| Crystal | Space group | Case | Theory | Result | measured |
|---|---|---|---|---|---|
| SnLi4S4 | #17 | - | DFT (r2SCAN) | volume per atom 20 Å3/atom | - |
| OsY4BrCl3 | #2 | - | HSEsol | net magnetization 0.0 μB per atom | - |
| LuCo2P2 | I4/mmm | - | DFT (r2SCAN) | B0 170 GPa | - |
| Ag2MgPm | #225 | - | DFT-PBEsol | volume per atom 21 Å3/atom | - |
| Th2SrI6 | #164 | - | hybrid DFT (HSE06) | calculated band gap 0.6 eV | - |
| PdFeTl2F6 | #123 | - | r²SCAN+U fit to orders | Weiss temperature θ from a fit to spin-configuration energies -304 K; MFA antiferromagnetic transition temperature T_N by energy-mapping analysis 1023 K | - |
| RuSc3C4 | #71 | - | DFT (r2SCAN) | volume per atom 12 Å3/atom | volume = 11.51 Å³/atom (293 K, diffraction) |
| Zn2MgLa | #63 | - | DFT-PBEsol | mass per unit volume 5.57 g/cm3; electronic DOS g(EF) 0.86 per eV per atom | - |
| CrMoCN | #160 | - | DFT (r2SCAN) | heat of formation -0.4 eV atom⁻¹ | - |
| LiCsTeO4 | #82 | - | hybrid DFT (HSE06) | calculated lowest direct bandgap 5.00 eV; calculated electronic band gap Eg with SOC included 4.98 eV; mass per unit volume 3.79 g/cm3; signed distance to the hull of all other phases (positive above) 25 meV/atom | - |
| 3R-CrAgO2 | - | start: HSE06 | spin-polarised G0W0 from HSE06 (with PBE+U's spin-orbit coupling added) | HSE06+G0W0 band gap with spin-orbit coupling 3.42 eV; exchange splitting of the conduction band minimum from G0W0 on top of HSE06 including spin-orbit coupling 0.00 eV; offset of the lowest unoccupied d level above the conduction band edge from HSE06-based G₀W₀ including spin-orbit coupling 0.24 eV | - |
| VZn2N3 | #36 | - | derived from the RPA on formation and cohesion (on PBEsol's orbitals) | E_form(RPA) normalised by the number of N atoms -0.78 eV | - |
| Ni4HfSi2 | #136 | no spin | DFT (r2SCAN) | volume per atom 12 Å3/atom | - |
| LiOH·2H2O | #6 | - | r²SCAN+rVV10 | mass per unit volume 1.41 g/cm3; signed distance to the hull of all other phases (positive above) 38 meV/atom; cohesion energy 3.67 eV atom⁻¹ | - |
| CuGeO3 | #14 | - | DFT (r2SCAN) | mass per unit volume 5.99 g/cm3; signed distance to the hull of all other phases (positive above) 76 meV/atom; cohesion energy 4.58 eV atom⁻¹ | CuGeO3 (Pmma): density = 5.1 g/cm³ (300 K) |
| BaNaAs | #62 | - | an optimally tuned hybrid (PBE-based) | optimally tuned short-range exact-exchange fraction 29.8 %; position variance ⟨r²⟩ − ⟨r⟩² of the tuning Wannier function 3.97 Å² | - |